Mg2SiO4 (dimagnesium silicate) in No. 164 / r2SCAN / cell volume per atom: 10.4 A^3/atom [expt.: Mg2SiO4 (Pnma): volume 10.34 Å³/atom (diffraction)]
ordered Ge0.5Si0.5S2 in No. 82 / r2SCAN+D4 / cell volume per atom: 22.6 A^3/atom
Sb2TeSe2 in No. 160 / rev-vdW-DF2 / cell volume per atom: 28.8 A^3/atom [expt.: volume 28.79 Å³/atom (diffraction)]
ScOF (scandium oxide fluoride) in No. 12 / HSE06 / cell volume per atom: 14.4 A^3/atom [expt.: ScOF (P21/c): volume 11.46 Å³/atom (diffraction)]
Ac2Ni2I in R-3m / PBE / cell volume per atom: 28.9 A^3/atom
Tl2PbS2 in No. 166 / r2SCAN / cell volume per atom: 29.5 A^3/atom
NaPd2H2 in No. 139 / r2SCAN / cell volume per atom: 10.9 A^3/atom
Nb5B3C in No. 63 / r2SCAN / cell volume per atom: 12.4 A^3/atom